Computed values

compound & symmetry & case & lab value & theory & remark & result \\
\hline
orthorhombic bismuth(III) selenide(100) & Pnma & d_slab = 11.7 Å & - & DFT (PBE) & - & specific surface energy 0.1 J/m^2 \\
C49 TiSi2 & Cmcm & - & TiSi2 (Fddd): volume 14.14 Å³/atom (diffraction) & r2SCAN meta-GGA & - & V/N 14 Å^3/atom \\
ordered In0.5Al0.5Se0.5Te0.5 & P3m1 & - & - & rev-vdW-DF2 & - & a 4.057 angstrom; c lattice constant 17.12 angstrom; ρ 4.743 g/cm³; mean nearest-neighbour distance 2.663 angstrom; average spacing between neighboring layers 8.559 angstrom \\
beta-silicon nitride & - & - & formation enthalpy -828 kJ/mol (powder, 298.15 K, fluorine combustion calorimetry) & RPBE & doubtful: it includes the strain energy of another functional's geometry & enthalpy of formation -0.9 eV atom⁻¹ \\
tetragonal cesium perrhenate & I4_1/amd & - & - & r2SCAN meta-GGA & - & V/N 21 Å^3/atom \\
manganese metal(110) & Fm-3m & d_slab = 16.1 Å & Mn (I-43m): work function 3.8 eV (photoelectric) & WC & doubtful & work function Φ 4.4 eV \\
SnC & P63mc & neutral Cu interstitial, 32-atom cell & - & DFT (PBEsol) & - & theoretical maximum bandgap in the neighbourhood of the Fermi energy 0.623 eV; theoretical highest occupied to lowest unoccupied eigenvalue gap 0.000 eV \\
elemental silver & - & (0001)-cut slab, t ≈ 14 Å, outermost Ag atoms replaced with Ti & - & WC & - & DOS within ~0.2 eV of EF 0.886 states/eV per atom; spin polarization near EF 12.12 %; largest local magnetic moment (spin contribution) 0.611 μB \\
Co2Ta & Fd-3m & Fe_Co, substitution level 1/16 & - & r2SCAN+rVV10 & - & DOS within ~0.4 eV of EF 1.054 states/eV per atom; spin polarization near EF -0.90 %; largest local magnetic moment (spin contribution) 2.232 μB \\
Ge2SSnTe2(010) & Cm & d_slab = 4.2 Å & - & DFT-LDA & - & ionization potential 5.1 eV \\
N3Nb2Ta4 & Cm & - & - & DFT (PBE) & - & DOS within ~0.4 eV of EF 0.378 states/eV per atom \\
Al3In2N7Sc2 & R3m & Si_In (site 2 of 2), 16.7% Si doping & - & DFT (PBEsol) & doubtful & theoretical maximum bandgap in the neighbourhood of the Fermi energy 0.841 eV \\
In2TeSe & P3m1 & sheet, 1 layer & - & rev-vdW-DF2 & doubtful & ionization potential 5.8 eV \\
Hf2S3Se3Ti & Cm & isolated sheet, 1 layer thick & - & rev-vdW-DF2 & - & ionization potential 5.8 eV \\
Ag3Pd(100) & Pnnm & d_slab = 10.0 Å & - & DFT (PBE) & - & work function Φ 4.6 eV \\
TiNbO4 & Cmmm & (010) surface, 10.2 Å film & - & MACE-MPA-0 (machine-learned potential) & - & specific surface energy 0.5 J/m^2 \\
alpha-stannous oxide & P4/nmm & isolated sheet, 4-layer slab & SnO (P4/nmm): electron affinity 3.8 eV (printed film about 4 nm thick, UPS) & DFT-LDA & - & electron affinity 4.1 eV \\
wurtzite gallium(III) arsenide(11-20) & - & d_slab = 10.0 Å & bulk GaAs (phase not stated): band gap 1.43 eV (near room temperature) & HSE06@PBE & - & theoretical bandgap 1.8 eV \\
CrS2Se2W & P3m1 & As_S (next to 3 Cr), -2% (0001) epitaxial strain, dopant fraction 1/8 & - & DFT-LDA & - & theoretical maximum bandgap in the neighbourhood of the Fermi energy 0.241 eV; theoretical highest occupied to lowest unoccupied eigenvalue gap 0.000 eV \\
GaIn2Se3 & - & isolated sheet & - & DFT-LDA & - & electron affinity 4.2 eV \\
WMoS3Te & P3m1 & neutral Te vacancy (site 2 of 2), 36-atom cell, from the pure elements & - & RPBE & doubtful: it includes the strain energy of another functional's geometry & defect formation enthalpy ΔHf 0.3 eV \\
CoAl2 & - & (001) film, about 8 Å thick & - & r2SCAN meta-GGA & doubtful & DOS within ~0.2 eV of EF 1.053 states/eV per atom \\
NbWS2Te2 & Cm & sheet, 1 layer & - & r2SCAN+D3(BJ) & - & DOS within ~0.2 eV of EF 0.586 states/eV per atom \\
ordered Hf0.5Zr0.5Si(100) & P2_1/m & d_slab = 10.6 Å & - & vdW-DF & - & DOS within ~0.2 eV of EF 0.509 states/eV per atom \\
ordered In0.5Ga0.5Sb(010) & Cm & d_slab = 8.6 Å & - & DFT (PBEsol) & - & mean nearest-neighbour distance 2.782 angstrom; distance between the top and bottom atomic planes of the slab 6.399 angstrom; shortest interatomic distance d_min 2.679 angstrom \\
MnCoPd2 & Pmmm & - & - & DFT (PBE) & without LO-TO splitting & highest-frequency Γ mode without LO–TO splitting 220 cm-1 \\
B2 AlIr & Pm-3m & neutral V_Al, 32-site supercell & - & DFT (PBEsol) & doubtful & DOS within ~0.4 eV of EF 0.135 states/eV per atom \\
MgSSeSn(11-20) & R3m & d_slab = 3.9 Å & - & DFT (PBE) & - & theoretical bandgap 2.3 eV \\
tetragonal SrTiO3 & I4/mcm & - & volume 11.84 Å³/atom (diffraction) & DFT (PBE) & - & V/N 12 Å^3/atom \\
V5B2Si & Fmmm & O substituting for B, 1 in 8 & - & r2SCAN meta-GGA & - & ΔE_sub -0.8 eV \\
ScAl2InN4 & Pmmm & - & - & B3LYP & - & theoretical bandgap 3.5 eV \\
MoN3TaW & P3m1 & tungsten-site vanadium, substitution level 1/4 & - & DFT (PBEsol) & - & a 2.871 angstrom; c lattice constant 8.496 angstrom; average distance from the impurity site to the 6 nearest atoms 2.142 angstrom; relative change in mean atomic volume -1.296 % \\